When Br_Cl in InAgFr₂Cl₆ (space group Fm3̄m) (1 in 24) is calculated with HSE06, the calculated maximum gap around the Fermi energy is 2.422 eV and the calculated E_LUMO − E_HOMO is 2.422 eV.

When Cd_In (site 4 of 4) in AlIn₄ScN₆ (space group P3m1) (1 in 16) is calculated with TASK (remark: doubtful: the moment doesn't fit the electron count, so bands are partly filled on this k-mesh), the calculated maximum gap around the Fermi energy is 1.180 eV and the calculated E_LUMO − E_HOMO is 0.000 eV.

We ran HSE06 on Re substituting for W in Ba3W2O9 (space group R-3c) (1 in 4) and found that its calculated maximum gap around the Fermi energy is 2.482 eV, its calculated E_LUMO − E_HOMO is 1.533 eV, its net spin magnetisation per cell is 1 Bohr magnetons and its largest on-site spin moment is 0.698 Bohr magnetons.

We ran DSH on Cl_F (4-fold site) in Tl₅F₃Br₂ (space group C2/m) (1 in 9) and found that its calculated maximum gap around the Fermi energy is 3.467 eV and its calculated E_LUMO − E_HOMO is 3.467 eV.

We ran r2SCAN on ZnCd₆STe₆ (space group P1) and found that its calculated maximum gap around the Fermi energy is 1.081 eV and its calculated E_LUMO − E_HOMO is 1.081 eV.

When Sb_V in tetragonal lanthanum vanadate (1 in 6) is calculated with HSE06, the calculated maximum gap around the Fermi energy is 4.725 eV and the calculated E_LUMO − E_HOMO is 4.725 eV. Experiment gives LaVO4 (P21/c) an optical gap of 3.4 eV (roughly, from a Tauc plot that assumes an indirect gap, at room temperature, by diffuse reflectance, on a polycrystal).

When V_Ag⁰ in RhAgCaH₆ (space group F4̄3m) (72-atom cell) is calculated with HLE17, the calculated maximum gap around the Fermi energy is 3.256 eV and the calculated E_LUMO − E_HOMO is 0.000 eV.

When Pb substituting for Y in M'-YTaO4 (space group P2/c) (1 in 4) is calculated with HSE06, the calculated maximum gap around the Fermi energy is 3.252 eV and the calculated E_LUMO − E_HOMO is 0.000 eV. Experiment gives undoped YTaO4 (P2/c) a band gap of 5.1 eV (powder, absorption edge and luminescence excitation).

When a neutral Cu interstitial in CsRhSe2 (space group R3m) (28-atom cell) is calculated with HSE06, the calculated maximum gap around the Fermi energy is 1.283 eV, the calculated E_LUMO − E_HOMO is 0.303 eV, the net spin magnetisation per cell is 1 Bohr magnetons and the largest on-site spin moment is 0.173 Bohr magnetons.

When Al substituting for Sn in SnWO5 (space group C2) (1 in 4) is calculated with DD-PBE0 (remark: doubtful), the calculated maximum gap around the Fermi energy is 1.939 eV.

When P_V in dreyerite (bismuth vanadate) (12.5% P) is calculated with r2SCAN+rVV10, the calculated maximum gap around the Fermi energy is 3.197 eV and the calculated E_LUMO − E_HOMO is 3.197 eV.

When Pb₅Mg₂Se₇ (space group P1̄) is calculated with optB88-vdW, the calculated maximum gap around the Fermi energy is 0.616 eV and the calculated E_LUMO − E_HOMO is 0.616 eV.

When V_Se⁰ (next to 3 Cd and 1 Zn) in Zn₂Cd₃Se₄Te (space group Imm2) (30-atom cell) is calculated with r2SCANh, the calculated maximum gap around the Fermi energy is 1.820 eV and the calculated E_LUMO − E_HOMO is 1.820 eV.

We ran r2SCAN on ScIn3S6 (space group R3) and found that its calculated maximum gap around the Fermi energy is 1.885 eV and its calculated E_LUMO − E_HOMO is 1.885 eV.

We ran HSE06 on P_S (next to 3 Cd and 1 Mn) in MnCd₄S₅ (space group I4̄) (1 in 15) and found that its calculated maximum gap around the Fermi energy is 0.934 eV, its calculated E_LUMO − E_HOMO is 0.732 eV, its net spin magnetisation per cell is 14 Bohr magnetons and its largest on-site spin moment is 4.457 Bohr magnetons.

When V_Sr⁰ in InSr₂SbO₆ (space group C2/m) (30-atom cell) is calculated with HSE06, the calculated maximum gap around the Fermi energy is 2.512 eV, the calculated E_LUMO − E_HOMO is 0.000 eV, the net spin magnetisation per cell is 2 Bohr magnetons and the largest on-site spin moment is 0.578 Bohr magnetons. When undoped InSr2SbO6 (P21/c) is measured, the band gap is 4.2 eV (powder, diffuse reflectance).